| Compound | Symmetry | System | Method | Remark | Result | measured |
|---|---|---|---|---|---|---|
| ThCr2Si2-type YIr2Si2 | - | - | PBEsol | - | unit cell dimension a 4.0382 angstrom; c-axis lattice parameter 9.9048 angstrom | a = 4.048 Å (ThCr2Si2-type (low-temperature polymorph), 300 K, powder XRD) |
| Sc-doped polar orthorhombic (Pca2_1) HfO2 with Sc on 6.25% of cation sites, compensating vacancies on 1.56% and uncompensated vacancies on 1.56% of the O sites | - | no applied stress, one SQS realization with cell contents Hf30Sc2O62 | LDA | not checked against measurements | a-axis length 5.171 angstrom; b 4.972 angstrom; c-axis lattice parameter 5.001 angstrom | - |
| wurtzite Al0.75Sc0.25N doped with 8.33% Y on the cation sites | - | (0001)-oriented film at -2% biaxial strain, single Al32Sc12Y4N48 special quasirandom structure | r2SCAN | not checked against measurements | a-axis length 3.221 angstrom; c-axis lattice parameter 5.155 angstrom | - |
| wurtzite AlN doped with 41.7% Sc on the cation sites | - | (0001)-oriented film at +2% biaxial strain, single Al28Sc20N48 special quasirandom structure | r2SCAN+rVV10 | not checked against measurements | a-axis length 3.374 angstrom; c-axis lattice parameter 4.791 angstrom | - |
| NiSi2 | Fm-3m | - | r2SCAN | - | unit cell dimension a 5.386 angstrom | a = 5.406 Å (cubic Fm-3m, diffraction) |
| magnesium-doped HfO2 in the polar Pca2_1 phase, Mg on 6.25% of cation sites with compensating V_O on 3.12% of O sites | - | (111)-oriented film at 0% biaxial strain, single Hf30Mg2O62 special quasirandom structure | PBEsol | not checked against measurements | a-axis length 5.214 angstrom; b 5.028 angstrom; c-axis lattice parameter 5.046 angstrom | - |
| wurtzite Al0.67Sc0.33N co-doped with Ca (4.17% of cation sites) and Ti (4.17% of cation sites) | - | no applied stress, one SQS realization with cell contents Al28Sc16Ti2Ca2N48 | r2SCAN | not checked against measurements | a-axis length 3.304 angstrom; c-axis lattice parameter 5.026 angstrom | - |
| Y-doped wurtzite AlN (16.7% of cations replaced), dopants in full columns along [0001] | - | Al40Y8N48 cell at its equilibrium lattice parameters | LDA | not checked against measurements | a-axis length 3.206 angstrom; c-axis lattice parameter 5.018 angstrom | - |
| magnesium-doped Hf0.5Zr0.5O2 in the polar Pca2_1 phase, Mg on 6.25% of cation sites with compensating V_O on 3.12% of O sites | - | (001)-oriented film at 0% biaxial strain, single Hf15Zr15Mg2O62 special quasirandom structure | r2SCAN | not checked against measurements | a-axis length 5.236 angstrom; b 5.056 angstrom; c-axis lattice parameter 5.091 angstrom | - |
| Al0.75Sc0.25N in the flat-layer P6_3/mmc-type hexagonal structure (planarity imposed), 16.7% of cation sites occupied by Ga | - | wz (0001) in-plane lattice, ε∥ = 0%, 1 SQS, Al28Sc12Ga8N48 | PBEsol | not checked against measurements | a-axis length 3.232 angstrom; c-axis lattice parameter 4.547 angstrom | - |
| wurtzite AlN co-doped with Mg (16.7% of cation sites) and Zr (16.7% of cation sites) | - | no applied stress, one SQS realization with cell contents Al32Mg8Zr8N48 | LDA | not checked against measurements | a-axis length 3.226 angstrom; c-axis lattice parameter 4.986 angstrom | - |
| rock-salt Ga0.75Sc0.25N doped with 4.17 at.% Y (cation basis) | - | no applied stress, one SQS realization with cell contents Ga34Sc12Y2N48 | LDA | not checked against measurements | a-axis length 4.287 angstrom | - |
| Al0.75Sc0.25N in the flat-layer P6_3/mmc-type hexagonal structure (planarity imposed), 8.33% of cation sites occupied by B | - | wz (0001) in-plane lattice, ε∥ = +3%, 1 SQS, Al32Sc12B4N48 | r2SCAN+rVV10 | not checked against measurements | a-axis length 3.302 angstrom; c-axis lattice parameter 4.404 angstrom | - |
| ZnO in the flat-layer P6_3/mmc-type hexagonal structure (planarity imposed), 66.7% of cation sites occupied by Mg | - | no applied stress, one SQS realization with cell contents Mg32Zn16O48 | PBEsol | not checked against measurements | a-axis length 3.475 angstrom; c-axis lattice parameter 4.261 angstrom | - |
| GaN in the layered hexagonal phase, with the layers constrained to be flat | - | -3% biaxial strain relative to the wurtzite phase's (0001) plane | PBEsol | not checked against measurements | a-axis length 3.087 angstrom; c-axis lattice parameter 5.885 angstrom | - |
| polar orthorhombic (Pca21) HfO2 with Sr on 3.12% of the cation sites and compensating vacancies on 1.56% of the O sites | - | (001) film at -1% biaxial strain, one quasi-random Hf31SrO63 cell | PBEsol | not checked against measurements | a-axis length 5.188 angstrom; b 4.973 angstrom; c-axis lattice parameter 5.099 angstrom | - |